DFT results

Formula & Space group & System & Method & Remark & Result & lab value \\
\hline
RuPt2AgAl2 & P-4m2 & - & hybrid DFT (HSE06) & - & density of states within about 0.2 eV of the Fermi level 0.421 states/eV per atom; shear modulus (Hill average) 24.50 GPa; Young's modulus (Hill average) 69.77 GPa; elastic constant C11 165.2 GPa; elastic constant C12 146.8 GPa; elastic constant C13 145.3 GPa & - \\
YZr2N3 & I4/mmm & biaxially strained by +1% in the (001) plane, cell otherwise fixed & DFT-PBEsol & - & lowest optical phonon at the zone centre (negative if imaginary) 175.0 cm⁻¹ & - \\
Hf3Sn & Pm-3m & - & AM05 & - & formation energy -0.30 eV per atom & - \\
PdAuNiSn & P3m1 & - & DFT-PBEsol & - & resistivity at 300 K 16.0 μΩ cm & - \\
kesterite Cu2ZnSnS4 & - & ε_biax = +1.2% in the (001) plane & BEEF-vdW & - & energy relative to the unstrained cell 1.276 meV/atom; mean in-plane stress, positive in tension 0.871 GPa & - \\
VW2 & P-3m1 & - & AM05 & - & density of states within about 0.2 eV of the Fermi level 0.516 states/eV per atom; mean Fermi velocity 6.123 10⁵ m/s & - \\
delta-HfN & - & [111] axis strained uniaxially by +1.2% & hybrid DFT (HSE06) & - & volume 11.6 Å³ per atom & unstrained HfN (Fm-3m): volume = 11.53 Å³/atom (diffraction) \\
Ta3Ru & Fm-3m & - & DFT (r2SCAN) & - & density of states within about 0.2 eV of the Fermi level 0.596 states/eV per atom; mean Fermi velocity 5.180 10⁵ m/s; shear modulus (Hill average) 84.64 GPa; Young's modulus (Hill average) 227.1 GPa; elastic constant C11 383.3 GPa; elastic constant C12 166.1 GPa & - \\
Mg4MnSe2Te3 & Imm2 & - & DFT (r2SCAN) & not the ground state & volume 30.3 Å³ per atom & - \\
TiO2-II & Pbcn & +2.4% uniaxial strain along [010], other dimensions held & DFT (r2SCAN) & - & mean distance to the nearest neighbour 1.872 Å; shortest distance from Ti to its first shell of neighbours 1.872 Å; longest distance from Ti to its first shell of neighbours 2.141 Å & - \\
orthorhombic LaLuO3 & - & ε_biax = -1% in the (001) plane & ωB97X & - & theoretical smallest direct gap 11.42 eV & unstrained LaLuO3 (perovskite, Pnma): optical gap = 5.6 eV \\
RbLi2BiBr5Cl & P1 & - & DFT-PBEsol & - & transverse speed of sound in a polycrystal 1.322 km/s; elastic Debye temperature 136.6 K & - \\
ZrTi2Te6 & P-31m & - & r2SCAN+D3(BJ) & - & formation energy -0.89 eV per atom & - \\
Ga3Al2Sb5 & I-4m2 & - & DSH & - & theoretical band gap 1.21 eV & Al0.4Ga0.6Sb (alloy, F-43m): band gap = 1.16 eV (300 K, cast ingot, p-type 8.6e17 to 2.8e18 cm-3, optical) \\
BaPt2Zn2 & I4/mmm & - & hybrid DFT (HSE06) & - & lowest optical phonon at the zone centre (negative if imaginary) 64.12 cm⁻¹ & - \\
InGeTe2 & R-3m & +1% strain along [1-100], no Poisson relaxation & DFT-PBEsol & - & lowest optical phonon at the zone centre (negative if imaginary) 57.84 cm⁻¹ & - \\
CaMg2Zn3 & P4/mmm & - & r2SCAN+SOC & - & density of states within about 0.4 eV of the Fermi level 0.362 states/eV per atom & - \\
TiTaAl2 & P2/m & - & DFT-PBEsol & - & density of states within about 0.2 eV of the Fermi level 0.887 states/eV per atom; mean Fermi velocity 2.927 10⁵ m/s & - \\
Ti4WRu3 & P4/mmm & - & DFT (r2SCAN) & - & lowest optical phonon at the zone centre (negative if imaginary) 77.85 cm⁻¹ & - \\
Ti4SnGeAs2Te4 & I-42m & 4.5 GPa & rVV10 & - & lowest optical phonon at the zone centre (negative if imaginary) 66.59 cm⁻¹ & - \\
MgZrGa2 & P4/mmm & - & DFT-PBEsol & - & resistivity times mean free path, ρλ (mean over directions) 14.38 10⁻¹⁶ Ω m²; resistivity times mean free path, ρλ (in the basal plane) 14.94 10⁻¹⁶ Ω m²; resistivity times mean free path, ρλ (along c) 13.38 10⁻¹⁶ Ω m²; Poisson's ratio (Hill average) 0.220; longitudinal speed of sound in a polycrystal 5.435 km/s; transverse speed of sound in a polycrystal 3.255 km/s & - \\
Hg4S3Te & R3m & - & vdW-DF2 & - & volume 32.4 Å³ per atom & - \\
V2TaNbC4 & Pmm2 & - & hybrid DFT (HSE06) & - & density of states within about 0.2 eV of the Fermi level 0.339 states/eV per atom & - \\
Mg5ZnTe6 & P-31m & [0001] axis strained uniaxially by +1% & PET-MAD-S 1.6 (machine-learned potential) & - & lowest optical phonon at the zone centre (negative if imaginary) 43.16 cm⁻¹ & - \\